With r2SCAN, we obtain for Au5ZnIn (space group Cmcm, no. 63) an average volume per atom of 18.1 Å3/atom.
Calculations on TlIn3S5 (space group C2/m, no. 12) with HSE06 yield a computed smallest valence-to-conduction band separation at the same k-point of 2.65 eV, a computed SOC-corrected band gap of 2.52 eV and a computed min. direct gap (incl. SOC) of 2.62 eV.
With r2SCAN, we obtain for ScZrPt2 (space group Cmcm, no. 63) a ΔH_f of -1.23 eV atom⁻¹.
With r2SCAN, we obtain for CaPdF4 (space group I4/mcm, no. 140) a per-atom electron population of the occupied Pd(4d) states of 8.4, an occupied Pd 4d band center relative to the valence band maximum of -1.37 eV, a per-atom electron population of the occupied F(2p) states of 5.7 and an occupied F 2p band center relative to the valence band maximum of -4.57 eV.
Calculations on Cs5TaO4F2 (space group Amm2, no. 38) with r²SCAN+rVV10 yield a density-of-states mass of conduction electrons of 0.55 m_e, an effective conduction band density of states (300 K) of 1e+19 cm⁻³, a splitting between the lowest and second-lowest conduction bands of 0.94 eV, a hole mass of 4.3 m_e, a density of states effective mass of holes of 10 m_e and a N_v at 300 K of 8.2e+20 cm⁻³.
With r²SCAN+U, we obtain for FeSe3O9 (space group Cc, no. 9) an average electron effective mass of 5.10 m_e.
Calculations on Cs3NaIrO4 (space group C2/c, no. 15) with r2SCAN yield a magnetic moment per atom of 0.00 μ_B/atom.
Calculations on K2CdO2 (space group Pbcn, no. 60) with r2SCAN yield a computed smallest valence-to-conduction band separation at the same k-point of 1.88 eV.
Calculations on Mn4NiIrAl2 (space group P-4m2, no. 115) with r2SCAN yield a free-carrier plasma energy without interband screening of 3.98 eV, a lowest principal unscreened plasma frequency of 2.89 eV, a lowest plasmon energy ħω_pl of 17.07 eV, a percentage of solar radiation absorbed by an opaque slab of 48 %, a visible light transmission (VLT) through a 10 nm film of 28 % and a width of the hyperbolic region of 0.00 eV.
Calculations on the 119Sn nuclear gamma resonance (NGR) spectrum of La2Pd3Al4Sn (space group P-4m2, no. 115) with r2SCAN yield a Sn isomer shift relative to CaSnO3 or SnO2 of 1.73 mm/s, a QS(Sn) of 1.10 mm/s, a Sn-site V_zz of -13.3 ×10²¹ V/m² and a Sn quadrupolar asymmetry parameter η_Q of 0.00.
Calculations on SrIr (space group Cmcm, no. 63) with r2SCAN yield a per-atom electron population of the occupied Ir(5d) states of 8.3 and a barycentre of the filled part of the Ir 5d band referenced to the Fermi energy of -2.53 eV.
Calculations on CdI2-type CoBr2 with r²SCAN+U+rVV10 yield a second-order elastic constant C11 of 74.3 GPa, a second-order elastic constant C12 of 25.8 GPa, a second-order elastic constant C13 of 9.3 GPa, a second-order elastic constant C33 of 27.0 GPa, a second-order elastic constant C44 of 6.5 GPa and a second-order elastic constant C14 of -1.6 GPa.
Calculations on Mo3Al2Si4 (space group C2, no. 5) with r2SCAN yield an ε_2^inter(0.5 eV) of 25, an ε_2^inter(0.75 eV) of 12, an ε_2^inter(1 eV) of 6.8, an ε_2^inter(1.25 eV) of 7.4, an ε_2^inter(1.5 eV) of 10 and an ε_2^inter(2 eV) of 15.
Calculations on Ba2Y2Bi2S (space group I4/mmm) with r²SCAN+rVV10 yield a ΔH_f of -1.40 eV atom⁻¹.
Calculations on Te6O11Br2 (space group Cmcm) with r²SCAN+rVV10 yield a per-atom electron population of the occupied Te(5s) states of 1.5, an occupied Te 5s band center relative to the valence band maximum of -8.56 eV, a per-atom electron population of the occupied Te(5p) states of 1.8, an occupied Te 5p band center relative to the valence band maximum of -4.74 eV, a per-atom electron population of the occupied Br(4p) states of 5.5 and an occupied Br 4p band center relative to the valence band maximum of -1.04 eV.
In the lab, NbPt3 (P21/m) shows a volume of 15.35 Å³/atom (diffraction). With r2SCAN, we obtain for NbPt3 (space group Pmmn, no. 59) an average volume per atom of 15.6 Å3/atom.